Calculated properties

According to PBE+D3(BJ), PbSb2O6-type SrSb2O6 in P-31m (-3% uniaxial strain along [0001], other dimensions held) has a calculated electronic band gap of 2.40 eV. In the lab, unstrained SrSb2O6 (P-31m) shows a band gap of 5.0 eV (powder, optical).
According to PBE, palladium gallium bismuth sulfide (Pd₃GaBiS₂) in R3̄m, #166 (+1.5% isotropic strain within the (101̄0) plane) has a V/N of 19.7 Å^3/atom.
At the PBEsol level, cobalt nickel carbide (Co₃NiC₂) in Pm, #6 (-1.2% isotropic strain within the (001) plane) shows a calculated electronic band gap of 0.00 eV.
According to r²SCAN, gallium aluminum phosphide (Ga₃Al₄P₇) in R3m, #160 (ordered, space group R3m, 43% unlike pairs) has a calculated smallest direct gap of 2.366 eV.
At the rSCAN level, rock-salt TiC in Fm-3m (at 5 GPa) shows a V/N of 9.9 Å^3/atom. Experiment gives TiC (Fm-3m) at ambient pressure a volume of 10.13 Å³/atom (diffraction).
At the HSE06@PBE level, tungsten molybdenum sulfide (W₃MoS₈) in Pmm2, #25 (-1.2% isotropic strain within the (010) plane) shows a calculated electronic band gap of 1.35 eV. Experimentally, Mo0.25W0.75S2 (alloy, P63/mmc) has a band gap of 2.27 eV (1 layer, 300 K, scanning tunnelling spectroscopy).
At the PBE level, zirconium vanadium nitride (ZrVN₂) in Pmmm, #47 shows a magnetic moment per atom of 0.00 μ_B/atom.
At the SevenNet-0 (machine-learned potential) level, tantalum niobium titanium nitride (TaNbTiN₃) in Amm2, #38 (remark: without LO-TO splitting) shows a maximum zone-center phonon frequency (no LO-TO splitting) of 575 cm-1.
According to PBE, hafnium titanium nickel silicide (HfTi₂NiSi₄) in Pm, #6 (remark: doubtful: it includes the strain energy of another functional's geometry) has an E_f of -0.55 eV per atom.
At the PBEsol level, lithium carbide (LiC) in Immm, #71 ((001) in-plane biaxial strain of +4.5%, no out-of-plane cell relaxation) shows an energy relative to the unstrained structure of 15.51 meV/atom and an average in-plane stress (tensile positive) of 4.989 GPa.
At the r²SCAN level, FeCoTe2 in Imm2 shows a calculated electronic band gap of 0.00 eV.
According to PBEsol, Zr6FeTe2 in P-62m (+3% biaxial strain in the (0001) plane) has an electronic density of states near the Fermi level (within about 0.2 eV) of 0.731 states/eV per atom.
At the PBEsol level, BiSc2F9 in Cmmm shows an E_f of -3.40 eV per atom.
According to SevenNet-l3i5+D3(BJ) (machine-learned potential), PbSiP₂ in P3m1, #156 has a softest optical mode frequency at q = 0 (negative if unstable) of 37.24 cm-1.
According to PBE, cobalt nickel silicide (CoNiSi₄) in P4/mmm, #123 (+2% [001] uniaxial strain) (remark: without LO-TO splitting) has a maximum zone-center phonon frequency (no LO-TO splitting) of 389 cm-1.
At the PBEsol level, open-framework Si (Si24) in Cmcm shows an average electron effective mass of 0.30 mₑ. As measured, Si (phase not stated) has an electron mass of 0.19 m_e (lowest value of the anisotropic mass).